First-principles data

[PBE] Ti2Nb3N5 (space group P-6m2), (0001) in-plane biaxial strain of +1.6%: volume per atom = 11 Å3/atom
[PET-OMat-S (machine-learned potential)] Cu3Au-type HfRh3, external pressure of 5 GPa: volume per atom = 15 Å3/atom [lab value: HfRh3 (Pm-3m) at ambient pressure: volume 14.96 Å³/atom (diffraction)]
[SCAN] TiCoNiAl (space group P4mm): volume per atom = 12 Å3/atom
[PBE+D3(BJ)] aluminum sulfide (space group Cc): volume per atom = 21 Å3/atom
[PBE] VZrCN (space group R3m): volume per atom = 11 Å3/atom
[PET-MAD-S 1.6 (machine-learned potential)] lithium magnesium nitride (space group Pnma): volume per atom = 10 Å3/atom
[PBEsol] SrCaRu2O6 (space group Imm2): volume per atom = 12 Å3/atom
[PBE] Cs2AuInBr6 (space group Fm-3m): volume per atom = 35 Å3/atom
[LDA] W3O5Se4 (space group Amm2), external pressure of 1 GPa: volume per atom = 20 Å3/atom
[r2SCAN+D3(BJ)-ATM] Cd3MgZn2O6 (space group P31m), -0.5% uniaxial strain along [11-20]: volume per atom = 14 Å3/atom
[PBEsol] In2PSb (space group P-4m2): volume per atom = 30 Å3/atom
[AM05] rock salt boron nitride: volume per atom = 5 Å3/atom [lab value: BN (F-43m): volume 5.91 Å³/atom (diffraction)]
[r2SCAN] Ti3Pt2NiGe3 (space group I-4m2), +2.4% biaxial strain in the (001) plane: volume per atom = 17 Å3/atom
[r2SCAN] Cd3SSe2 (space group I-4m2): volume per atom = 28 Å3/atom
[MACE-MPA-0 (machine-learned potential)] BaCaTi2O6 (space group P4/mmm), uniaxial strain ∥ [100]: +2.25%: volume per atom = 13 Å3/atom
[PBE] Cu6CTe (space group P-6m2): volume per atom = 15 Å3/atom
[PW91] ordered K0.5Li0.5Te (space group P6_3/mmc), external pressure of 3 GPa: volume per atom = 31 Å3/atom
[PET-OMat-S (machine-learned potential)] Cd2ZnS2Se (space group P3m1): volume per atom = 25 Å3/atom
[r2SCAN] KScHf2O6 (space group Amm2): volume per atom = 14 Å3/atom
[rev-vdW-DF2] B1 gallium antimonide: volume per atom = 24 Å3/atom
[PBEsol] HfZrTiSiO8 (space group P2), (100) in-plane biaxial strain of -2%: volume per atom = 12 Å3/atom
[SevenNet-0 (machine-learned potential)] Y2HfGeO7 (space group Cm), +0.8% uniaxial strain along [010]: volume per atom = 16 Å3/atom
[rigid-ion Morse (force field)] Ni4ZnO5 (space group Immm), -1.5% biaxial strain in the (001) plane: volume per atom = 9 Å3/atom
[EAM (force field)] FePtNi2 (space group Pmma), (100) in-plane biaxial strain of +3%: volume per atom = 12 Å3/atom
[PET-OMat-S+D3(BJ) (machine-learned potential)] vanadium(II) chloride (space group C2/m), (001) in-plane biaxial strain of +0.75% (remark: doubtful: it relaxed to a cell whose proportions differ from the given one's by over 8%): volume per atom = 21 Å3/atom
[PET-OMat-S (machine-learned potential)] cubic perovskite lanthanum aluminate, uniaxial strain ∥ [111]: -0.8%: volume per atom = 11 Å3/atom [lab value: unstrained LaAlO3 (Pm-3m): volume 11.11 Å³/atom (diffraction)]
[Stillinger-Weber (force field)] Cd5ZnSSe5 (space group Pm): volume per atom = 26 Å3/atom
[PBE] MgNiO2 (space group C2/m), +1.5% biaxial strain in the (001) plane (remark: doubtful): volume per atom = 10 Å3/atom
[LDA] HfZrVN3 (space group P-3m1), P-3m1 order with 33% unlike pairs: volume per atom = 10 Å3/atom
[r2SCAN] WMoGeSi3 (space group P4mm), (001) in-plane biaxial strain of -2%: volume per atom = 13 Å3/atom
[non-SCC DFTB (tight binding)] SiC (space group Pmma): volume per atom = 11 Å3/atom [lab value: SiC (R3m): volume 10.34 Å³/atom (diffraction)]
[PBEsol] PbCdSnTe3 (space group Cm): volume per atom = 30 Å3/atom